TiCoGe (P6̄2m) | AM05 | density of states within about 0.4 eV of the Fermi energy: 0.789 states/eV per atom | maximum site-projected spin moment: 0.001 μB
Na2CrO4 (Cmcm), N substituting for O (3-fold site), 4.17% N | r²SCAN | net spin magnetic moment per cell: 1 μB | maximum site-projected spin moment: 0.509 μB
GaAl₂N₃ (Pm), In(Ga) center (site 1 of 2), 1 out of 4 | r²SCAN (remark: doubtful: it includes the strain energy of another functional's geometry) | ΔE_sub: 1.6 eV
HfTiS₄ (P2/m), 2D slab, layer count 1 | PBE+D3(BJ) | average nearest-neighbor distance: 2.455 Å | z_max − z_min of the atomic positions: 2.918 Å | length of lattice vector a: 3.503 Å | lattice parameter b: 6.057 Å
RbAsF₆ (R3̄), (112̄0)-oriented surface, 11.4 Å thin film | LAK | ionization potential: 10.0 eV
wurtzite AlAs, (112̄0)-oriented surface, 6.0 Å thin film | HSE06@PBE | computed band-gap energy: 1.6 eV [observed: bulk AlAs (F-43m): band gap 2.16 eV]
TiMoS4 (P-6m2), neutral S vacancy (next to 3 Mo), 24-atom cell, from the pure elements | PBE+D3(BJ) | defect formation enthalpy ΔH_f: 3.5 eV
SrLaBi (I4/mmm), (100) surface, 4.9 Å film | r²SCAN | density of states within about 0.2 eV of the Fermi energy: 1.790 states/eV per atom
MgSn₂SSe₂ (P3̄m1), neutral Sn(S) center, 24 atoms per supercell, pure elements as reference | r²SCAN | defect formation enthalpy ΔH_f: 2.3 eV
Sr₂CuO₃ (Immm), (010)-oriented surface, 3.9 Å thin film | PBE | computed band-gap energy: 0.0 eV [observed: bulk Sr2CuO3 (Immm): optical gap 1.5 eV (roughly, the absorption edge, at an unstated temperature)]
Na₂BaMgP₂O₈ (P3̄) | HSE06 | computed band-gap energy: 6.8 eV
ZrTe₂ (P3̄m1), neutral Teᵢ center, supercell size: 27 atoms | PBE | density of states within about 0.4 eV of the Fermi energy: 0.466 states/eV per atom